First-principles data

compound, space group, system, lab value, method, remark, maximum zone-center phonon frequency (no LO-TO splitting) [cm-1]
GaYN₂, P4/mmm, -, -, PET-MAD-S 1.6 (machine-learned potential), without LO-TO splitting, 559
SnSi3O8, C2, -, -, rigid-ion Morse (force field), without LO-TO splitting, 1057
EuGe2-type CaSi₂, -, "(112̄0) biaxial strain, ε = -0.75%", "unstrained CaSi2 (layered Zintl phase, R-3m): highest zone-centre phonon 415 cm⁻¹ (powder, Raman spectroscopy)", PBEsol, without LO-TO splitting, 441
ZnMgO₂, R3m, "ε_biax = +2.4% in the (0001) plane, all other strains zero", -, PBEsol, without LO-TO splitting, 581
AgAsS₂, R3̄m, -, -, PBE, without LO-TO splitting, 255
MoSSe, -, "2D sheet, uniaxial strain ε_xx = +2.4%, x ∥ shortest lattice vector", -, GFN1-xTB (tight binding), without LO-TO splitting, 372
Si₂GeSn, Pmm2, "(001) biaxial strain, ε = +2%", -, GFN1-xTB (tight binding), without LO-TO splitting, 441
Cu₃PBi, Pmm2, -, -, PET-MAD-S 1.6 (machine-learned potential), doubtful: it relaxed to a cell whose proportions differ from the given one's by over 8%; without LO-TO splitting, 387
GaY₃N₄, P3m1, at 8 GPa, -, PBE, without LO-TO splitting, 639
NaMoCs₂F₆, Fm3̄m, "ε_biax = +2.4% in the (111) plane, all other strains zero", -, PBE, without LO-TO splitting, 467
rock-salt TiN, Fm3̄m, -1.5% uniaxial strain parallel to [001], -, MEAM (force field), without LO-TO splitting, 526
MoSe2, -, "sheet, +1.5% biaxial strain in its plane", -, Stillinger-Weber (force field), without LO-TO splitting, 404
Al₄As₃Sb, R3m, "(0001) biaxial strain, ε = -1%", -, PET-OMAD-S (machine-learned potential), without LO-TO splitting, 366
trigonal Cs3Sb2Br9, P-3m1, +1% uniaxial strain along [1-100], "unstrained Cs3Sb2Br9 (trigonal layered halide perovskite, P-3m1): highest zone-centre phonon 210.9 cm⁻¹ (powder, Raman scattering)", PBE, without LO-TO splitting, 197
Cd₂SeTe, P3m1, "ε_biax = +1.6% in the (0001) plane, all other strains zero", -, bond-order (force field), without LO-TO splitting, 207
hexagonal La₂O₂S, P3̄m1, "ε_biax = +2.4% in the (112̄0) plane, all other strains zero", -, optB88-vdW, doubtful: the differences between the cells may be largely numerical noise or rounding; without LO-TO splitting, 394
SbGaAs2, P3m1, -, -, LDA, without LO-TO splitting, 276
GeSiS2Se2, C2, "+1% uniaxial strain along [001], other dimensions held", -, LDA, without LO-TO splitting, 513
AgCl, P6₃mc, -, "AgCl (Fm-3m): highest zone-centre phonon 105 cm⁻¹ (290 K, far-infrared reflection)", GFN1-xTB (tight binding), without LO-TO splitting, 225
ε-FeSi, -, +0.8% uniaxial strain parallel to [111], "unstrained FeSi (cubic B20, P213): highest zone-centre phonon 436 cm⁻¹ (Raman scattering)", SevenNet-0 (machine-learned potential), without LO-TO splitting, 399
AuCs₂F₄, I4/mmm, -, -, SevenNet-l3i5 (machine-learned potential), without LO-TO splitting, 322
ScGaIn₃N₅, R3m, -, -, PET-OMat-S (machine-learned potential), without LO-TO splitting, 620
Co₆FeMn, P4/mmm, -, -, SevenNet-0 (machine-learned potential), without LO-TO splitting, 221
Mg2GeSiN4, Pc, -, -, SevenNet-0 (machine-learned potential), without LO-TO splitting, 854